First-principles data

Crystal & Space group & System & measured & Functional & Enthalpy of formation [eV per atom] \\
\hline
AlLa & Cmcm & - & - & rev-vdW-DF2 & -0.43 \\
VLaI5O16 & P21/c & - & - & HSE06 hybrid DFT & -0.92 \\
orthorhombic FeYO3 & - & - & - & r²SCAN0 & -3.04 \\
NaBa4Sb3O12 & Im-3m & - & - & DFT-LDA & -2.47 \\
Ta2NiO6 & P42/mnm & - & - & vdW-DF2 & -2.73 \\
Cr3C2 & Pnma & - & formation enthalpy -85.1 kJ/mol (298 K) & MS2 & 0.02 \\
rhombohedral KIO3 & R3m & - & KIO3 (P1): formation enthalpy -508 kJ/mol (298 K) & r²SCAN0 & -0.90 \\
beta-FeB & Pnma & - & formation enthalpy -17 kcal/mol (298 K) & RPBE & -0.34 \\
CdEuGeS4 & Ama2 & - & - & r2SCAN meta-GGA & -1.14 \\
fluorite-type TbO2 & - & 4f electrons treated as valence & formation enthalpy -971.5 kJ/mol (298 K) & DFT (PBE) & -3.05 \\
cubic Laves phase Ir2Sc & - & - & formation enthalpy -198.9 kJ/mol (powder, direct synthesis calorimetry) & r²SCAN0 & -0.88 \\
ottemannite Sn2S3 & Pnma & - & formation enthalpy -254.5 kJ/mol (powder, 298 K, Knudsen effusion mass loss) & HSE06+D3 & -0.52 \\
Cd3Cs2Te4 & Ibam & - & - & rVV10 & -0.71 \\
Na2SrGeS4 & R3c & - & - & HSE06+D3 & -1.40 \\
Ba3NiSb2O9 & P63mc & - & - & r²SCAN+U, corrected for spin-orbit coupling & -2.34 \\
Heusler Rh2MnGe & Fm-3m & - & - & revPBE & -0.45 \\
Ni2TmB2C & I4/mmm & - & - & optB88-vdW & -0.56 \\
orthorhombic HfSrO3 & Pnma & - & formation enthalpy -426.26 kcal/mol (298 K) & BEEF-vdW & -3.40 \\
calcite-type FeCO3 & - & - & formation enthalpy -737 kJ/mol (siderite, 298 K) & vdW-DF2 & -1.37 \\
alpha-PtZr & - & - & formation enthalpy -190 kJ/mol & HSE06+D3 & -1.23 \\
AuIn2 & Fm-3m & - & formation enthalpy -18 kcal/mol (298.15 K) & LAK & -0.28 \\
chalcopyrite InAgTe2 & - & - & formation enthalpy -115.1 kJ/mol (powder, 298 K, solid-state EMF at 420-489 K) & revPBE & -0.32 \\
RbPSe6 & Pca21 & - & - & r²SCAN0 & -0.45 \\
Lu7CsS11 & Cmce & - & - & r²SCAN+rVV10 & -2.31 \\